Computed values

Fe3AsO6 (P1) by r2SCAN+U => net spin moment 0.3 μ_B/atom
CsTl4F5 (R-3m) by DFT-r2SCAN => formation energy per atom -2.0 eV atom⁻¹
orthorhombic NiTa₅S₄ (Aem2) by DFT-r2SCAN => D_calc 10.47 g/cm^3, energy above the lowest-energy combination of other phases 237 meV/atom, cohesive energy per atom 6.30 eV atom⁻¹, total DOS at the Fermi energy 0.62 per eV per atom
NaAuF4 (P4/mcc) by DFT-r2SCAN => net spin moment 0.0 μ_B/atom
monoclinic In₂HfCl₆ (P2₁/c) by r2SCAN+rVV10 => cell volume per atom 27 A^3/atom
cubic lithium arsenide (Li₃As) (Fm3̄m) by DFT-r2SCAN => cell volume per atom 14 A^3/atom [lab value: Li3As (P63/mmc): volume = 16.27 Å³/atom (diffraction)]
tetragonal CaCoGe (P4/nmm) by DFT-r2SCAN => maximum local moment m_max 1.29 μB, μ_0M 0.00 T, absolute value of the spin polarization at E_F 0.0 %, E(lowest non-FM order) − E(FM) -94 meV per magnetic atom
orthorhombic copper strontium tin selenide (SrCu₂SnSe₄) (Ama2) by DFT-r2SCAN => calculated E_g 0.7 eV
MgAl2O4 spinel (Fd-3m) by DFT-r2SCAN => D_calc 3.58 g/cm^3, energy above the lowest-energy combination of other phases -41 meV/atom, cohesive energy per atom 6.15 eV atom⁻¹ [lab value: density = 3.55 g/cm³ (spinel, given as specific gravity), cohesive energy = 6.101 eV per atom]
RbFe2F7 (Pmc21) by r2SCAN+U => cell volume per atom 14 A^3/atom
tetragonal Th₂RhAuBi₂ (P4̄m2) by r2SCAN+D4 => net spin moment 0.0 μ_B/atom
tetragonal ordered Cs₀.₅Rb₀.₅H (P4/mmm) by DFT-HSE06 => calculated E_g 3.0 eV